DFT results

| Compound | Symmetry | Case | Method | Remark | Result | measured |
|---|---|---|---|---|---|---|
| divanadium hydride | No. 21 | - | SOGGA | without LO-TO splitting | highest zone-center phonon 1594 cm-1 | - |
| GaV | No. 63 | biaxial ε∥ = +0.75%, (001) plane | HSE06 hybrid DFT | - | calculated band gap 0.0 eV | unstrained GaV (phase not stated): band gap = 0 eV (a metal, no gap) |
| AlCTa3 | No. 63 | lattice parameters set to Ta3GaC values | DFT (PBEsol) | without LO-TO splitting | highest zone-center phonon 738 cm-1 | - |
| AlGa4In2P7 | No. 44 | under uniaxial strain of +1% in the [100] direction | DFT (PBEsol) | - | lowest optical phonon at the zone centre (negative if imaginary) 50.60 cm⁻¹ | - |
| NbO3Pb | No. 221 | - | AM05 | - | density of states within about 0.2 eV of the Fermi level 0.398 states/eV per atom | - |
| Bi4P2S3 | No. 164 | - | r2SCAN+D3(BJ) | - | electron effective mass 0.15 m_e | - |
| zinc-blende CdS | F-43m | - | DD-PBE0 | - | calculated band gap 2.1 eV | band gap = 2.48 eV (cubic) |
| RbLiBr2 | Immm | -1.5% uniaxial strain along [100] | r2SCAN+SOC | - | energy relative to the unstrained cell 0.533 meV/atom; uniaxial stress, positive in tension -0.362 GPa | - |
| HfPtSSe3Te2Zr | No. 8 | - | PET-OMat-S+D3(BJ) (machine-learned potential) | - | volume 24 Å³/atom | - |
| Mg3S2SeTeZn | No. 6 | - | PET-OMat-S (machine-learned potential) | - | volume 26 Å³/atom | - |
| CuY | No. 194 | lattice parameters set to YPt values | r2SCAN meta-GGA | doubtful; without LO-TO splitting | highest zone-center phonon 148 cm-1 | - |
| Ba3NiO4 | No. 167 | under uniaxial strain of +1.2% in the [11-20] direction | HSEsol | - | magnetic moment 0.2 μB/atom | - |
| Pd2Cu3In3 | P-62m | - | HSE06 hybrid DFT | - | lowest optical phonon at the zone centre (negative if imaginary) 54.76 cm⁻¹ | - |
| beta-beryllium oxide | - | biaxial ε∥ = +2.4%, (001) plane | r2SCAN+rVV10 | - | energy relative to the unstrained cell 10.30 meV/atom; mean in-plane stress, positive in tension 9.912 GPa | - |
| TiP-type ZrAs | P63/mmc | +3.6% shear strain between [11-20] and [0001] | HSE12 | - | calculated band gap 0.0 eV | unstrained ZrAs (P63/mmc): band gap = 0 eV (metallic, no gap) |
| AuLaSb2Zn | No. 156 | - | DFT (PBEsol) | - | shear modulus (Hill average) 27.17 GPa; Young's modulus (Hill average) 70.61 GPa; elastic constant C11 118.1 GPa; elastic constant C12 44.46 GPa; elastic constant C13 37.96 GPa; elastic constant C33 70.77 GPa | - |